Computed values

* Sr₂CaSn₃O₉ (strontium calcium tin oxide) in P4/mmm, at 4.5 GPa: rigid-ion Morse (force field) volume 12.9 Å³ per atom
* body-centered cubic sodium: DFT (LDA) volume 33.2 Å³ per atom [expt.: volume = 39.49 Å³/atom (293 K, diffraction)]
* InAl₂Sb₃ (indium aluminum antimonide) in P3m1: optB88-vdW volume 32.5 Å³ per atom
* cubic perovskite cesium cadmium fluoride in Pm3̄m: DFT (PBEsol) volume 17.9 Å³ per atom
* Ni2SiGe in P4/mmm: DFT (PBE) volume 12.3 Å³ per atom
* CdMnSe₂ (cadmium manganese selenide) in Cm, +1.5% uniaxial strain along [001]: PET-OMat-S (machine-learned potential) volume 27.9 Å³ per atom
* aluminum tantalate (AlTaO₄) in P4̄m2: DFT (PBEsol) volume 9.8 Å³ per atom [expt.: AlTaO4 (C2/m): volume = 11.73 Å³/atom (diffraction)]
* zincite (zinc oxide), -3% biaxial strain in the (0001) plane: WC volume 11.5 Å³ per atom [expt.: unstrained ZnO (P63mc): volume = 11.90 Å³/atom (293 K, diffraction)]